Simulation summary

1. monoclinic Pb2YSbO6 [P2/c]: r2SCAN meta-GGA density 8.29 g/cm³, cohesive energy 4.97 eV/atom
2. Ta2O5 [C2/m], (001) surface: r2SCAN meta-GGA surface energy 0.5 J/m2
3. monoclinic TiO2 [Cm]: r2SCAN meta-GGA bulk modulus 63 GPa; vs measured: TiO2 (rutile, P42/mnm): bulk modulus 215.5 GPa (adiabatic, ultrasonic)
4. (211)-oriented tetragonal Ca4MgSn3 surface [I4/mcm], another cut: r2SCAN meta-GGA work function 3.2 eV
5. tetragonal Sr2In2Ta3O10 [I4/mmm]: r2SCAN+rVV10 shear modulus 53 GPa, Young's modulus 139 GPa
6. trigonal RbNa2Th6Mg8P8N6H [P3m1]: HSE06 hybrid DFT calculated band gap 0.4 eV
7. monoclinic NaCuHgHfO4 [P2/c], nickel on the copper site (Ni_{Cu}): the study of a defect (r2SCAN, against HSE06's band edges) defect's formation energy in mid-gap, under the growth that favours it 1.36 eV
8. triclinic In17NbMo2TcO36 [P1]: r2SCAN meta-GGA (remark: the magnetic order is undecided) net moment 0.1 μB/atom
9. SrIr2BeB [P4/mmm], neutral Sr vacancy, Sr-rich: r2SCAN meta-GGA defect formation energy 3.6 eV
10. hexagonal LuGaO3 [P6_3cm]: r2SCAN meta-GGA density 8.17 g/cm³, energy above competing phases 14 meV/atom, cohesive energy 6.08 eV/atom; vs measured: LuGaO3 (phase not stated): density 8.8 g/cm³
11. monoclinic Cu2BeSiTe4 [Pc]: r2SCAN+rVV10 shear modulus 33 GPa, Young's modulus 84 GPa
12. ZnO: HSE06 hybrid DFT volume 12 Å³/atom; vs measured: volume 11.80 Å³/atom (diffraction)
13. Sr10Mg21Ge15 [I4/m]: DFT-LDA shear modulus 34 GPa, Young's modulus 82 GPa
14. tetragonal NbMoSi4 [P4/mmm]: r2SCAN+rVV10 net moment 0.0 μB/atom
15. CdV2O5 [Cmcm]: r2SCAN meta-GGA density 4.33 g/cm³, energy above competing phases 37 meV/atom, cohesive energy 5.37 eV/atom
16. triclinic K12PbTi11S30 [P1]: r2SCANh net moment 0.0 μB/atom
17. Si5C5H2 [P-3m1]: DD-r2SCANH calculated band gap 3.4 eV
18. K3Co12Sn2As34 [C2/m]: r2SCAN meta-GGA energy of formation -0.3 eV/atom
19. ScInP2 [P3m1]: r2SCAN+rVV10 density 4.11 g/cm³, energy above competing phases 244 meV/atom, cohesive energy 4.28 eV/atom
20. tetragonal Zr2VAl3 [P4/mmm]: r2SCAN meta-GGA mean energy of a set of vacancies 1.52 eV
21. Mg5Tc2N8 [Pm], compare: mixture: LDA against the same mixture relaxed again energy in LDA above the mixture of its competing phases 79 meV per atom
22. tetragonal Be2PoTe [I-42d]: r2SCAN meta-GGA shear modulus 38 GPa, Young's modulus 94 GPa
23. tetragonal HfGa2Al [I4/mmm]: r2SCAN meta-GGA net moment 0.0 μB/atom
24. Pd7RhS8 [P-4]: r2SCAN meta-GGA calculated band gap 0.2 eV